Computed values

Compound, Symmetry, System, lab value, Method, Calculated band gap [eV]
tetragonal Ag4TiS4, I-42m, -, -, B3LYP+SOC, 2.27
tetragonal Ag4BC, P4/mmm, -, -, HISS, 0.00
orthorhombic rubidium hydrosulfide, Cmcm, at 6 GPa, -, M06-SX, 4.13
cubic TiNH, F-43m, lattice parameters set to ZrNH values, -, PBEsol, 0.36
orthorhombic Cu2As, Immm, -, -, HSEsol, 0.00
cubic Au2ZnGe, Fm-3m, -, -, rev-vdW-DF2, 0.00
orthorhombic Cu2CdSnS2Se2, Fmm2, -, -, HSE06, 0.86
tetragonal AgRuAu2, I-4m2, -, -, HSE12s, 0.00
tetragonal KLiCdS2, I-4m2, lattice parameters set to KLiZnS2 values, -, HSE06, 3.36
monoclinic AuBrCl, P21/m, -, -, rVV10, 0.00
orthorhombic yttrium niobate, Cmc21, -, "YNbO4 (monoclinic fergusonite, C2/c): band gap = 4.55 eV (powder, UV-vis diffuse reflectance)", r2SCAN, 3.46
TiVS4, P2/m, on the lattice of HfVS4, -, AM05+SOC, 0.00